Calculated properties

compound & space group & case & method & remark & result & expt. \\
\hline
rhombohedral ordered Mg$_{0.5}$Hg$_{0.5}$S & R3m & -3.6% biaxial strain in the (0001) plane & PET-OMAD-S (machine-learned potential) & - & atomic volume 23 Å^3/atom & - \\
orthorhombic CrTaTe4 & Cmmm & - & SevenNet-l3i5 (machine-learned potential) & without LO-TO splitting & highest optical phonon frequency at Γ 213 1/cm & - \\
Hf2ZrO6 & I4/mmm & - & HSE06@PBE & - & computed E$_g$^dir 5.504 eV & - \\
trigonal In$_8$S$_3$Se$_3$Te$_2$ & P3m1 & - & revPBE+D3(BJ) & - & ΔH$_f$ -0.5 eV/atom & - \\
rhombohedral zinc metastannate & R32 & - & PBEsol & - & lattice parameter a 5.278 angstrom; lattice parameter c 14.22 angstrom; density ρ 6.740 g/cc; average nearest-neighbour interatomic distance 2.033 angstrom; shortest bond length from Sn to its first coordination sphere 2.041 angstrom; longest Sn bond length in the first coordination shell 2.143 angstrom & - \\
CuPt-ordered GaAs$_{0.5}$Sb$_{0.5}$ & R3m & -2.25% biaxial strain in the (0001) plane & LDA & - & strain energy per atom 11.67 meV per atom; average in-plane stress (σ$_{xx}$ + σ$_{yy}$)/2 (tensile > 0) -3.457 GPa & - \\
MgCdZnO3 & Cm & - & LDA & - & average electron effective mass 0.16 m₀ & - \\
CeB6 & Pm-3m & -0.5% uniaxial strain along [111] & SevenNet-l3i5 (machine-learned potential) & - & atomic volume 10 Å^3/atom & unstrained CeB6 (Pm-3m): volume 10.14 Å³/atom (298 K, diffraction) \\
monoclinic N$_5$NbTi$_4$ & C2/m & - & WC & - & D(E) averaged from about 0.2 eV below to about 0.2 eV above E$_F$ 0.432 states/eV per atom & - \\
cubic BaGeO$_6$SrZr & F-43m & - & SCAN & doubtful: it includes the strain energy of another functional's geometry & ΔH$_f$ -3.1 eV/atom & - \\
tetragonal Hg$_3$Mn & P4/mmm & - & PET-OMat-S (machine-learned potential) & - & single-crystal elastic constant C11 61.36 GPa; single-crystal elastic constant C12 25.75 GPa; single-crystal elastic constant C13 44.04 GPa; single-crystal elastic constant C33 56.32 GPa; single-crystal elastic constant C44 8.70 GPa; highest Γ-point phonon frequency of the simulation cell 101.4 1/cm & - \\
trigonal Al$_2$CGeMg & P3m1 & at 1.5 GPa & PET-OMat-S (machine-learned potential) & - & atomic volume 15 Å^3/atom & - \\
TaTi5C4Si2 & P-3m1 & +4.5% shear strain between [1-100] and [11-20] & LDA & - & D(E) averaged from about 0.4 eV below to about 0.4 eV above E$_F$ 0.308 states/eV per atom; strain energy per atom 10.77 meV per atom; shear stress 6.593 GPa & - \\
rhombohedral SbScSe$_2$Te & R3m & - & r2SCAN+rVV10 & - & hole effective mass (harmonic mean over directions) 0.174 m₀ & - \\
rhombohedral ordered PbS$_{0.5}$Se$_{0.5}$ & R-3m & -1.5% uniaxial strain along [1-100], other dimensions held & PET-MAD-S 1.6 (machine-learned potential) & without LO-TO splitting & highest optical phonon frequency at Γ 193 1/cm & - \\
orthorhombic CoCuFe$_3$Pd & Amm2 & - & PBE & - & D(E) averaged from about 0.2 eV below to about 0.2 eV above E$_F$ 0.700 states/eV per atom; spin polarisation of the electronic states near the Fermi level -57.15 %; highest spin moment of any atom 2.834 μ_B & - \\
Ge3Si3N8 & R3 & +0.75% biaxial strain in the (0001) plane & PBE & - & lattice strain Δd/d$_0$ of the (0001) planes -0.341 % & - \\
orthorhombic NbO$_5$Ta & Pmn2$_1$ & +1% uniaxial strain along [010] & LDA & - & longest Nb bond length in the first coordination shell 2.190 angstrom; ⟨ε$_⊥$⟩ -0.192 % & - \\
cubic cesium antimonide & Fm-3m & at 2 GPa & LDA & - & lowest zone-center optical phonon frequency (negative if imaginary) 62.73 1/cm & - \\
trigonal silver antimony selenide & P3m1 & at 2 GPa & PET-OMat-S+D3(BJ) (machine-learned potential) & - & atomic volume 28 Å^3/atom & - \\
monoclinic Cd$_3$Se$_2$SnTe$_2$ & C2/m & on the lattice of SnGe3Se2Te2 & PBE & - & computed band gap E$_g$ 0.0 eV & - \\
hexagonal CHf$_2$Mo$_2$N$_3$ & P-6m2 & - & PET-MAD-S 1.6 (machine-learned potential) & - & single-crystal elastic constant C44 195.5 GPa & - \\
orthorhombic FeNa$_2$O$_3$ & Cmc2$_1$ & +1% biaxial strain in the (001) plane, other dimensions held & PBEsol & - & average nearest-neighbour interatomic distance 1.941 angstrom; shortest bond length from Na to its first coordination sphere 2.328 angstrom; longest Na bond length in the first coordination shell 2.403 angstrom & - \\
monoclinic cadmium diphosphide & P2$_1$/c & - & TASK & - & computed band gap E$_g$ 1.2 eV & CdP2 (P43212): band gap 2.02 eV (single crystal, 293 K) \\